Computed values

[PET-OMAD-S+D3(BJ) (machine-learned potential)] ordered W0.5Mo0.5Se2 (P-6m2), +2.25% biaxial strain parallel to (0001), zero out-of-plane strain: total energy per atom referenced to zero strain = 14.75 meV per atom, average in-plane stress (σ_xx + σ_yy)/2 (tensile > 0) = 5.336 GPa
[PBEsol0] InN6Sc5 (P2/m), under uniaxial strain of -1% in the [010] direction: calculated direct band gap = 2.190 eV
[SevenNet-l3i5 (machine-learned potential)] Ag3Mn2Pd3 (I4mm), +1.5% strain along the [001] axis, no transverse cell relaxation: total energy per atom referenced to zero strain = 1.580 meV per atom, axial stress under uniaxial loading (tensile positive) = 2.085 GPa
[GFN1-xTB (tight binding)] diamond (carbon): atomic volume = 5.6 Å3/atom [experiment: volume = 5.67 Å³/atom (313 K, diffraction)]
[PBE] silicon(IV) oxide (SiO2) (Imma): atomic volume = 19.0 Å3/atom [experiment: SiO2 (P3121): volume = 12.58 Å³/atom (diffraction)]
[PBE] Ba2O6OsZr (Fm-3m), P = 1.5 GPa: near-Fermi-level density of states (DOS, window half-width ≈ 0.2 eV) = 0.245 states/eV per atom, maximum local spin moment = 1.292 Bohr magnetons
[PBEsol] MgPtScSi (P6_3mc), under uniaxial strain of -4.5% in the [1-100] direction: near-Fermi-level density of states (DOS, window half-width ≈ 0.2 eV) = 0.417 states/eV per atom, total energy per atom referenced to zero strain = 18.04 meV per atom, axial stress under uniaxial loading (tensile positive) = -6.742 GPa
[LDA] Br3Cs2F3Pt (Fmm2), lattice fixed to that of Cs2PtCl3F3: calculated electronic band gap = 1.07 eV
[rev-vdW-DF2] ordered MoTe1.75S0.25 (Cm), (001) in-plane biaxial strain of -3%: average in-plane stress (σ_xx + σ_yy)/2 (tensile > 0) = -3.558 GPa
[SevenNet-0 (machine-learned potential)] Al2InN6Sc3 (P3m1): ΔE_f = -1.24 eV atom⁻¹
[PBEsol] Al8Pt3Ti (C222): atomic volume = 16.5 Å3/atom
[LDA] Ga4N (P-43m), lattice fixed to that of Fe4N: calculated electronic band gap = 0.00 eV
[RPBE] tetragonal zirconium(IV) oxide, under uniaxial strain of -1.2% in the [001] direction: atomic volume = 11.8 Å3/atom [experiment: unstrained ZrO2 (P42/nmc): volume = 11.16 Å³/atom (diffraction)]
[SevenNet-0 (machine-learned potential)] Mo2N2TaW (P2_1/m), under uniaxial strain of -1.5% in the [100] direction: atomic volume = 12.3 Å3/atom
[HSE06@PBE] ordered Hf0.5Zr0.5Se2 (Pc), (010) in-plane biaxial strain of -2%: calculated direct band gap = 1.761 eV
[SCAN] Si4WZr (F222): calculated electronic band gap = 0.00 eV